Simulation summary

With HSE06+D3, we obtain for CrH2 (R-3m) a density ρ of 4.18 g/cc and an energy above the lowest-energy combination of other phases of 33 meV per atom.

With r2SCAN, we obtain for HfNb7Mo4 (P-3m1) an electrical resistivity due to phonon scattering at 300 K in the direction of highest conductivity, calculated with r²SCAN of 22.49 μΩ-cm, a resistivity anisotropy ρ_max/ρ_min (r2SCAN) of 1.13, a ρph(77 K) from Ziman's formula with r2SCAN of 3.52 μΩ-cm, a r2SCAN phonon-limited TCR at 300 K of 0.363 % per K, a Drude relaxation time at 300 K (r2SCAN) of 5.6 fs and a Drude plasma frequency calculated with r2SCAN of 6.13 eV.

Calculations on CaZrSiF2(11-20) (P3m1) with r2SCAN yield a surface energy γ of 0.7 J m-2.

With r2SCAN+rVV10, we obtain for the (110) surface of chalcopyrite CuBSe2 (I-42d) a surface energy γ of 0.5 J m-2.

Calculations on Ni2ScIn2SnO8 (C2/m) with r2SCAN yield a net magnetization of 0.3 μB per atom.

Calculations on ScTc (Pm-3m) with r2SCAN yield a V/N of 17 Å³ per atom.

With PBEsol, we obtain for Ba3Bi4O12 (Im-3m) a V/N of 16 Å³ per atom.

With Eliashberg theory (on r2SCAN's linear response, with PBEsol's spin-orbit correction), we obtain for Sr4Al2Ir2SbAsO6 (P4mm) (spin-orbit: if heavy) a ξ0 (clean limit, r2SCAN + any SOC correction) of 17 nm, a r2SCAN pairing gap variation over the Fermi surface, with spin-orbit correction if any of 35 % and a λep⟨(ħω)²⟩ in r²SCAN, including any correction for spin–orbit coupling of 272 meV².

With r2SCAN+rVV10, we obtain for BaSnN2 (R-3m) a formation enthalpy of -0.3 eV per atom.

Calculations on Ru2Ge (Pnma) with r2SCAN yield a net magnetization of 0.0 μB per atom.

With HSE06, we obtain for beta′-MoO3 (P21/c) a computed direct band gap of 2.75 eV. When MoO3 (orthorhombic alpha-MoO3, Pnma) is measured, the smallest direct gap is 3.2 eV (nanostructure, diffuse reflectance spectroscopy).

With Boltzmann equation in PET-MAD, on a structure that the potential relaxed and DFT didn't, we obtain for ZnB2O4 (Pnma) (temperature: 300) a direction-averaged lattice thermal conductivity at 300 K from the phonon BTE with a machine-learning interatomic potential of 26.82 W m-1 K-1, a highest principal lattice thermal conductivity at 300 K from the Peierls–Boltzmann equation with a machine-learned force field of 31.85 W m-1 K-1, a lattice contribution to the thermal conductivity at 300 K, minimized over direction (Boltzmann equation, ML interatomic potential) of 17.12 W m-1 K-1, a lattice thermal conductivity anisotropy ratio κ_max/κ_min at 300 K (BTE, machine-learned potential) of 1.86, an orientation-averaged phonon thermal conductivity at 300 K excluding phonon-isotope scattering (BTE with MLIP force constants) of 28.17 W m-1 K-1 and an avg. phonon linewidth/frequency (300 K, BTE, ML potential) of 0.86 %.

Calculations on Ag2CrIO6 (R3) with r2SCAN yield a density ρ of 6.28 g/cc, an energy above the lowest-energy combination of other phases of 90 meV per atom and a cohesive energy of 3.57 eV per atom.

With G0W0 with spin-orbit coupling, we obtain for Mg2BeTeSe2 (Imm2) a computed band gap Eg of 4.1 eV.

With r2SCAN, we obtain for Ag3In8Ga(001) (I4/mmm) a surface energy γ of 0.6 J m-2.

Calculations on LuSi3O (P-3m1) (temperature: 300) with Boltzmann equation in r2SCAN+rVV10 yield an orientation-averaged phonon thermal conductivity at 300 K from r²SCAN Boltzmann transport calculations of 15.87 W m-1 K-1, a minimum over directions of the lattice thermal conductivity (LTC) at 300 K using r²SCAN with a dispersion correction of 4.51 W m-1 K-1, a ratio of the largest to the smallest principal lattice thermal conductivity at 300 K in r2SCAN with van der Waals interactions of 4.8, an average frequency-normalised phonon broadening at 300 K from r2SCAN including dispersion interactions of 0.9 % and a fractional contribution of intermode tunnelling to κph at T = 300 K from the phonon Boltzmann equation in r2SCAN of 1.74 %.

Calculations on Ta3Re2B2(010) (Cmmm) with r2SCAN yield a work function Φ of 5.0 eV.

Calculations on ordered PdI1.5Br0.5 (C2221) with an optimally tuned hybrid (PBE-based) yield a tuned short-range exact-exchange admixture of 37.0 % and a quadratic spread of the Wannier function used to tune the functional of 2.37 Å².

Calculations on Th3P4(411) (I-43d) with r2SCAN (remark: may be polar) yield a surface energy γ of 1.3 J m-2.

With r2SCAN, we obtain for pyrochlore Lu2Sn2O7 a minimum eigenvalue of the hole effective-mass tensor of 1.91 m0, a hole effective mass in the heaviest direction of 1.91 m0, a hole density-of-states effective mass of 4.76 m0, a splitting between the top two valence bands at the VBM of 0.00 eV, a minimum energy spacing between the highest and second-highest valence bands near the band edge of 0.00 eV and an abs(Ev↑ − Ev↓) of 0.00 eV.

Calculations on In14O15(111) (Cm) with r2SCAN (remark: may be polar) yield a surface energy γ of 0.9 J m-2.

Calculations on Sc3Nb7Al2 (P4/mmm) with r2SCAN yield a density ρ of 6.14 g/cc, an energy above the lowest-energy combination of other phases of 56 meV per atom, a cohesive energy of 5.47 eV per atom and a DOS(EF) of 1.11 per eV per atom.

With r2SCAN+rVV10, we obtain for Tl3PbZrSe4I (P41) a density ρ of 7.32 g/cc, an energy above the lowest-energy combination of other phases of 52 meV per atom and a cohesive energy of 3.71 eV per atom.

Calculations on AgCd2InSb4(102) (Pc) with r2SCAN yield a surface energy γ of 0.4 J m-2.

With PBEsol, we obtain for Ba2Re2O9(201) (P4/nmm) a surface energy γ of 0.3 J m-2.

With r2SCAN, we obtain for PdCuBe4 (F-43m) a shear modulus μ of 107 GPa and an elastic modulus of 262 GPa.

Calculations on TiSnO3 (I4/m) with TASK yield a computed direct–fundamental bandgap difference (TASK) of 0.00 eV.

With r2SCAN+D4, we obtain for PtTe (R-3m) a formation enthalpy of -0.4 eV per atom.

Calculations on Pb2MnTiO6 (I4mm) with r2SCAN+U yield a V/N of 12 Å³ per atom.

Calculations on BiCdO3 (R3) with r2SCANh yield a V/N of 14 Å³ per atom.

Calculations on Sc2Ga5O10 (R-3m) (spin-orbit: if heavy) with phonons alone in r2SCAN, at 300 K yield a phonon contribution to the electrical resistivity at 300 K at the r2SCAN level, with any spin-orbit coupling (SOC) correction included of 55.09 μΩ-cm and an electron mean free path λ at 300 K (r2SCAN, with any SOC correction) of 11.8 nm.

Calculations on Zn3MoN4 (P-43m) (temperature: 300, mass of: Mo, mass: 183.8) with Boltzmann equation in PET-MAD, on a structure that the potential relaxed and DFT didn't, with Mo's mass set to 183.8 yield a relative coherence contribution to the lattice thermal conductivity at 300 K (BTE, machine-learned potential, mass of one element modified) of 0.77 %, a 4ph share of the total scattering rate of heat-carrying phonons at 300 K (phonon BTE with an ML potential, mass substitution on one element) of 8.3 %, a phonon mean free path at 50% cumulative lattice thermal conductivity at 300 K (BTE, machine-learning potential, one element's mass changed) of 168.8 nm, a κL along a at 300 K (MLIP + BTE, one element's mass changed) of 49.40 W m-1 K-1, a κph,b (300 K, BTE with an ML potential, modified mass for one atomic species) of 49.40 W m-1 K-1 and a κ_lat,c (300 K, BTE, ML potential, mass substitution on one element) of 49.40 W m-1 K-1.